crystal & symmetry & case & theory & remark & effective mass of electrons [m₀] & experimental value \\
\hline
ZrPtS2Se2 & - & sheet & GFN1-xTB (tight binding) & doubtful & 0.73 & - \\
ZrNa4CO6 & #5 & ε_biax = +1.5% in the (010) plane & DFT-LDA & - & 0.57 & - \\
Sn2SiGeO8 & #71 & ε_biax = -2.25% in the (001) plane & GGA-PBE & - & 0.27 & - \\
Ba4SrZr5O15 & Cmmm & - & GGA-PBE & - & 0.51 & - \\
ordered In1.5Ga0.5S3 & #146 & - & PBEsol+D3(BJ) & - & 0.06 & - \\
CsInSeTe & Fmmm & - & RPBE & - & 0.44 & - \\
Be2KBO3F2 & #155 & ε_[11-20] = +0.8%, uniaxial & GGA-PBEsol & - & 0.58 & - \\
PZO & #38 & - & DFT-LDA & - & 0.33 & - \\
NaK3Se2O6 & #147 & - & MS2 & - & 1.34 & - \\
lithium bismuth chloride LiBiCl4 & #12 & - & optB88-vdW & doubtful & 0.76 & - \\
vacancy-ordered double perovskite Cs2TeCl6 & Fm-3m & -1% uniaxial strain along [110] & GLLB-SC & doubtful & 0.74 & - \\
strontium zirconium titanium oxide Sr2ZrTiO6 & #123 & under 15 GPa & GGA-PBE & - & 0.57 & - \\
Cd2MgS3 & P3m1 & +3.6% biaxial strain in the (0001) plane & WC & - & 0.15 & - \\
ordered In0.5Al1.5O3 & #8 & ε_biax = -1% in the (001) plane & PBE+D3(BJ) & - & 0.35 & - \\
Ge2SeTe & - & sheet, +1.5% biaxial strain in its plane & r2SCAN+rVV10 & - & 0.20 & - \\
WSe3 & P4/ncc & -0.5% biaxial strain in the (001) plane & r2SCAN+rVV10 & - & 0.34 & - \\
Ge4SSeTe2 & #6 & - & DFT-LDA & doubtful: the gap is so narrow that the bands may be inverted & 0.31 & - \\
WO3 & Pm-3m & +0.5% biaxial strain in the (001) plane & GGA-PBE & doubtful & 0.24 & unstrained WO3 (P21/c): electron mass = 0.9 m_e (298 K, approximate value) \\
tetragonal perovskite BTO & - & ε_[001] = -0.5%, uniaxial & GGA-PBE & doubtful & 0.65 & unstrained BaTiO3 (P4mm): electron mass = 6.5 m_e \\
clinopyroxene FeCaSi2O6 & - & ε_biax = -1% in the (100) plane & GGA-PBEsol & doubtful: the gap is so narrow that the bands may be inverted & 4.67 & - \\
ordered Sn0.1Si0.4Ge0.5 & #119 & - & r2SCAN meta-GGA & - & 0.29 & - \\
sodium scandium telluride NaScTe2 & #140 & under 1 GPa & GGA-PBEsol & - & 0.59 & - \\
ordered Hf0.5Ti0.5Cl4 & #3 & - & GGA-PBE & doubtful & 4.72 & - \\
lead zinc telluride PbZnTe2 & #115 & - & LAK & - & 0.24 & - \\
alpha-sodium cobalt oxide & - & under 20 GPa & LDA (VWN) & doubtful & 1.11 & - \\
mercuric sulfate & #216 & under 6 GPa & GGA-PBE & - & 0.46 & - \\
zinc indium gallium oxide Zn3InGaO6 & #160 & ε_[0001] = +2%, uniaxial & DFT-LDA & - & 0.15 & unstrained Zn3InGaO6 (R-3m): electron mass = 0.2 m_e (Seebeck coefficient against carrier density) \\
Al3PAs2 & #44 & - & revPBE & doubtful & 0.32 & - \\
Bi2Zn3S2Cl8 & #12 & - & PBE+D3 & - & 0.74 & - \\
BN & F-43m & - & TPSS & - & 0.37 & - \\
gallium aluminum nitride Ga5AlN6 & #8 & -3.6% [010] uniaxial strain, lateral dimensions fixed & revPBE+D3(BJ) & - & 0.21 & - \\
Sn4S2TeSe & #6 & - & DFT-LDA & - & 0.34 & - \\